Computed values

Li3AgBr3I (#8) by HSE06 hybrid DFT → B0 20 GPa
ordered W0.2Mo0.8C (#187) by optB86b-vdW → volume per atom 10.4 Å³ per atom
Cs2SeSO5 (#1) by r2SCAN meta-GGA → Debye temperature from elastic constants 137.9 K
TiZrSeTe3 (P3m1) by SOGGA (remark: doubtful: it includes the strain energy of another functional's geometry) → formation enthalpy -0.76 eV atom⁻¹
Ni4Au (#12) by EAM (force field) → volume per atom 12.4 Å³ per atom
BN (Fmm2), at 1.5 GPa by GLLB-SC → calculated lowest direct band-gap energy E_dir 7.183 eV; vs experiment: BN (hexagonal (h-BN), P63/mmc): smallest direct gap 6.4 eV (film, 300 K, photocurrent spectroscopy)
SrAl2Se4 (#66) by PET-OMat-S (machine-learned potential) → volume per atom 27.7 Å³ per atom
KGaGeSe3S (#1) by PET-OMAD-S+D3(BJ) (machine-learned potential) → isotropic shear modulus μ (Hill approximation) 9.56 GPa, modulus of elasticity (Hill average) 24.78 GPa, ω_max(Γ) of the simulation cell 373.5 cm⁻¹, excess enthalpy over a mechanical mixture of I-4 KGaGeS4 and I-4 KGaGeSe4 1.742 meV/atom, Poisson's ratio (Hill) 0.296, aggregate compressional wave velocity VP 2.843 km s⁻¹